Simulation summary

In4PAs3 in No. 38; r2SCAN+rVV10; S-wave velocity of the polycrystalline material: 2.349 km s⁻¹; Debye temperature from elastic constants: 258.8 K
dhcp Al in P63/mmc; r2SCAN+D3(BJ); S-wave velocity of the polycrystalline material: 3.867 km s⁻¹; Debye temperature from elastic constants: 514.7 K; vs experiment: Al (fcc, Fm-3m): Debye temperature 395 K; Al (phase not stated): transverse speed of sound 3.04 km/s (rolled, isotropic)
GaBP2 in No. 156; vdW-DF-C09; S-wave velocity of the polycrystalline material: 4.584 km s⁻¹; Debye temperature from elastic constants: 598.2 K
TiSiO4 in Cmmm; PBEsol; S-wave velocity of the polycrystalline material: 5.934 km s⁻¹; Debye temperature from elastic constants: 939.7 K
Ga3PAs2 in No. 156; PBEsol; S-wave velocity of the polycrystalline material: 3.058 km s⁻¹; Debye temperature from elastic constants: 361.6 K
Fe in No. 225; PBEsol; S-wave velocity of the polycrystalline material: 4.485 km s⁻¹; Debye temperature from elastic constants: 689.8 K; vs experiment: Fe (Im-3m): transverse speed of sound 3230 m/s, or 3.23 km/s (from measured elastic properties); Fe (phase not stated): Debye temperature 477 K (from elastic constants, 0 K limit)
ZnCdV2O7 in No. 12, C2-type order, 67% pairs of dissimilar atoms; PET-OMAD-S (machine-learned potential); S-wave velocity of the polycrystalline material: 2.250 km s⁻¹; Debye temperature from elastic constants: 322.7 K
zincblende GeC; PET-MAD-S 1.6+D3(BJ) (machine-learned potential); S-wave velocity of the polycrystalline material: 5.064 km s⁻¹; Debye temperature from elastic constants: 729.0 K
GaBN2 in No. 156; PBEsol; S-wave velocity of the polycrystalline material: 5.121 km s⁻¹; Debye temperature from elastic constants: 829.0 K
InAl2P3 in No. 36; PBE; S-wave velocity of the polycrystalline material: 3.542 km s⁻¹; Debye temperature from elastic constants: 415.9 K
Mg4CdZnO6 in No. 10; PBEsol; S-wave velocity of the polycrystalline material: 4.109 km s⁻¹; Debye temperature from elastic constants: 630.6 K
CdAlS2Cl in No. 10; LDA; S-wave velocity of the polycrystalline material: 2.414 km s⁻¹; Debye temperature from elastic constants: 289.0 K
Ga2Al2As3Sb in No. 6; LDA; S-wave velocity of the polycrystalline material: 2.941 km s⁻¹; Debye temperature from elastic constants: 338.8 K
κ-Fe3AlC; PBEsol; S-wave velocity of the polycrystalline material: 3.989 km s⁻¹; Debye temperature from elastic constants: 608.9 K
Cu; PBE; S-wave velocity of the polycrystalline material: 2.412 km s⁻¹; Debye temperature from elastic constants: 352.1 K; elastic constant C11: 227.1 GPa; elastic constant C12: 71.57 GPa; elastic constant C13: 124.2 GPa; elastic constant C33: 175.0 GPa; vs experiment: transverse speed of sound 2320 m/s (A1 (fcc)), Debye temperature 343 K (fcc), C11 168 GPa (single crystal, 300 K), C12 121.4 GPa (fcc)
HfSiN2O in No. 4; PBE; S-wave velocity of the polycrystalline material: 2.854 km s⁻¹; Debye temperature from elastic constants: 378.0 K
cubic WO3; PBE; S-wave velocity of the polycrystalline material: 4.308 km s⁻¹; Debye temperature from elastic constants: 591.1 K; vs experiment: WO3 (phase not stated): Debye temperature 380 K (1 to 55 K, calorimetric, heat capacity)
hexagonal diamond Si in P63/mmc; modified Tersoff (force field); S-wave velocity of the polycrystalline material: 5.282 km s⁻¹; Debye temperature from elastic constants: 641.8 K; vs experiment: Si (Fd-3m): transverse speed of sound 5.39 km/s (single crystal), Debye temperature 645 K (compiled low-temperature limit)
In2AlP2As in No. 156; PBE; S-wave velocity of the polycrystalline material: 2.786 km s⁻¹; Debye temperature from elastic constants: 313.9 K
MgGePb2N4 in No. 40; PET-OMat-S (machine-learned potential); S-wave velocity of the polycrystalline material: 1.971 km s⁻¹; Debye temperature from elastic constants: 263.3 K
Ga4PAs3 in No. 38; PBEsol; S-wave velocity of the polycrystalline material: 3.005 km s⁻¹; Debye temperature from elastic constants: 354.2 K
B1 SiC; r2SCAN; S-wave velocity of the polycrystalline material: 7.773 km s⁻¹; Debye temperature from elastic constants: 1261 K; vs experiment: SiC (3C, F-43m): Debye temperature 1200 K (quoted as acoustic-phonon Debye temperature, approximate); SiC (phase not stated): transverse speed of sound 7.8 km/s (ceramic, armour-grade tile, density 3.154 g/cm3, ultrasonic)
Nb; PBE (remark: doubtful); S-wave velocity of the polycrystalline material: 1.917 km s⁻¹; Debye temperature from elastic constants: 246.5 K; vs experiment: transverse speed of sound 2.1 km/s (polycrystal, 293 K), Debye temperature 277 K (low-temperature limit)
YScAlN3 in No. 12; PET-MAD-S 1.6 (machine-learned potential); S-wave velocity of the polycrystalline material: 3.731 km s⁻¹; Debye temperature from elastic constants: 551.3 K
ThFe4Al8 in I4/mmm; PBEsol; S-wave velocity of the polycrystalline material: 3.982 km s⁻¹; Debye temperature from elastic constants: 537.2 K
GeSi9 in No. 160; GFN1-xTB (tight binding); S-wave velocity of the polycrystalline material: 4.307 km s⁻¹; Debye temperature from elastic constants: 507.9 K
Al2AsSb in No. 115; r2SCAN; S-wave velocity of the polycrystalline material: 3.079 km s⁻¹; Debye temperature from elastic constants: 343.5 K
AlN; PET-OMat-S+D3(BJ) (machine-learned potential); S-wave velocity of the polycrystalline material: 6.146 km s⁻¹; Debye temperature from elastic constants: 929.4 K; vs experiment: transverse speed of sound 6.396 km/s (single crystal, average of measured single-crystal elastic constants), Debye temperature 950 K (wurtzite, 0 K, calorimetric)
SnGe3Si2N8 in No. 6; PBE; S-wave velocity of the polycrystalline material: 3.961 km s⁻¹; Debye temperature from elastic constants: 566.1 K
Al2PAs in No. 31; LDA; S-wave velocity of the polycrystalline material: 3.828 km s⁻¹; Debye temperature from elastic constants: 458.4 K
SnSi4C5 in No. 8; GFN1-xTB (tight binding); S-wave velocity of the polycrystalline material: 5.405 km s⁻¹; Debye temperature from elastic constants: 788.5 K
Ga6PN5 in No. 157; PBEsol; S-wave velocity of the polycrystalline material: 3.987 km s⁻¹; Debye temperature from elastic constants: 567.4 K